Computed values

1. Bi2PbLi [P4/mmm]: r²SCAN atomic volume 29 A^3/atom
2. In2Mg3Ba [P6/mmm]: PBEsol atomic volume 28 A^3/atom
3. Cu2GeS4 [P-3m1]: PBEsol atomic volume 18 A^3/atom
4. HfCu2Tl2Te4 [C222]: r2SCAN+rVV10 atomic volume 29 A^3/atom
5. lambda-Ta2O5: r²SCAN atomic volume 12 A^3/atom [lab value: Ta2O5 (Pmmm): volume 12.73 Å³/atom (diffraction)]
6. Co2Fe3Th [P6/mmm]: PBE atomic volume 15 A^3/atom
7. Al2MgSi2 [I-42d]: r²SCAN atomic volume 21 A^3/atom
8. Sn3SeI2Br2 [P-3m1]: r2SCAN+rVV10 atomic volume 34 A^3/atom
9. Mo3Hg2Te3 [Cmcm]: r2SCAN+rVV10 atomic volume 27 A^3/atom
10. monoclinic TaRbO3: r²SCAN atomic volume 17 A^3/atom [lab value: volume 16.53 Å³/atom (diffraction)]
11. AlLiS2 [P41212]: r²SCAN atomic volume 21 A^3/atom
12. beta′-Cu4Ti: r²SCAN atomic volume 12 A^3/atom
13. HF2Cl [Cmc21]: r2SCAN+D4 atomic volume 15 A^3/atom
14. Pt5GeP [P4/mmm]: r²SCAN atomic volume 15 A^3/atom
15. Ag3AuI4 [P-43m]: r2SCAN+rVV10 atomic volume 34 A^3/atom
16. Sn2OClF [Cmme]: r2SCAN+rVV10 atomic volume 19 A^3/atom